Computed values

Q: What does r2SCAN give for AgTaO3 in P-1?
A: The static dielectric constant ε_0 is 21.0.
Experiment gives AgTaO3 (R3c) a static permittivity of 150 (powder, dielectric measurement at 1 MHz).

Task: estimate the r2SCAN+rVV10 result for Li2PbSn2 in I4/mmm, No. 139.
Answer: E_form -0.18 eV atom⁻¹

Q: What does HSE06 give for Na3BN2 in P42/mnm, No. 136?
A: The computed bandgap is 2.68 eV.

Q: What does anisotropic Eliashberg theory in PBEsol give for Pd3CuH2 in P-4m2, No. 115?
A: The T_c obtained by solving the anisotropic Eliashberg equations is 0.0 K.

Task: estimate the r2SCAN result for Sr3GaSb3 in C2/m, No. 12.
Answer: computed E_P at the smallest direct gap 0.00 eV and computed absorption onset relative to the band gap 0.36 eV

Task: estimate the r2SCAN result for Ga2GeO5 in C2/m.
Answer: decomposition energy (negative if stable) 30 meV/atom

Q: What does r2SCAN give for BaLa2Ti3O10 in Cmcm, No. 63?
A: The static dielectric constant ε_0 is 76.7.

Task: estimate the HSE06 result for CuAlSi2As4 in I-4, No. 82.
Answer: computed bandgap 1.41 eV

Q: What does r2SCAN+rVV10 give for Sn2SeBr2 in Pmn21, No. 31?
A: The E_form is -0.60 eV atom⁻¹.

Task: estimate the r2SCAN result for YAG (Y3Al5O12) in Ia-3d.
Answer: magnetic moment 0.00 μB per atom

Task: estimate the r2SCAN result for Rh4InAs3 in Imm2, No. 44.
Answer: average volume per atom 16.4 Å^3/atom

Q: What does LDA give for lutetium monosilicide (LuSi) in Cmcm, No. 63?
A: The theoretical density is 8.97 g/cm^3 and the density of states at the Fermi energy is 0.45 per eV per atom.
Experiment gives it a density of 8.461 g/cm³ (X-ray).

Task: estimate the HSE06 result for CCl4 in P-43m.
Answer: computed bandgap 5.20 eV

Task: estimate the r2SCAN result for HfMoTe in P4/nmm, No. 129.
Answer: electron-phonon resistivity at room temperature along the direction of highest conductivity 51.16 μΩ-cm, electrical resistivity anisotropy ratio (max/min) 4.83, electrical resistivity due to phonon scattering at 77 K, calculated with Ziman's formula and the r2SCAN functional 12.49 μΩ-cm, phonon-limited (1/ρ)(dρ/dT) at room temperature from r2SCAN 0.35 % per K, Drude momentum relaxation time at room temperature calculated with r²SCAN 11.5 fs and unscreened plasma frequency ω_p from the r²SCAN functional 2.48 eV

Q: What does r2SCAN+rVV10 give for RbSi4(SeH)3Se7 in P1, No. 1?
A: The E_form is -0.48 eV atom⁻¹.

Q: What does a learned potential give for Cs2Cd6As5 in I4/mmm, No. 139 (pair: As Cd)?
A: The lowest two-atom swap energy from a machine-learned potential is 0.17 eV and the ΔE of the lowest-energy competing ordering in a small cell (machine-learning potential) is 95 meV/atom.

Task: estimate the HSE06 result for Sr4CaAu2O8 in I4/mmm, No. 139.
Answer: computed minimum direct band gap 2.93 eV, theoretical density 6.90 g/cm^3 and decomposition energy (negative if stable) 43 meV/atom

Task: estimate the phonons alone in r2SCAN, at 300 K result for Li2YSn in Fm-3m, No. 225.
Answer: electron mean free path λ at room temperature (r2SCAN) 4.9 nm

Task: estimate the a learned potential, which relaxed it where DFT didn't result for KC2N2 in Immm, No. 71.
Answer: equilibrium volume predicted by a machine-learned interatomic potential 14.11 Å^3/atom, MLIP formation energy of the MLIP-relaxed structure -0.182 eV atom⁻¹ and energy above hull after MLIP-only relaxation 87 meV/atom

Task: estimate the r2SCAN result for potassium cuprate(III) (KCuO2) in Cmcm, No. 63.
Answer: theoretical density 3.21 g/cm^3 and decomposition energy (negative if stable) -78 meV/atom

Q: What does r2SCAN+D4 give for LiBiO2 in P21/m?
A: The E_form is -1.60 eV atom⁻¹.

Task: estimate the r2SCAN+rVV10 result for Pb3I2Cl4 in R-3m, No. 166.
Answer: theoretical density 5.64 g/cm^3, decomposition energy (negative if stable) 41 meV/atom and atomisation energy per atom 3.12 eV atom⁻¹

Q: What does r2SCAN+rVV10 give for Li4CdAs2 in R3m?
A: The theoretical density is 4.11 g/cm^3 and the atomisation energy per atom is 2.70 eV atom⁻¹.

Q: What does r2SCAN give for calcium phosphorofluoridate (CaPO3F) in P21/m, No. 11?
A: The average volume per atom is 13.1 Å^3/atom.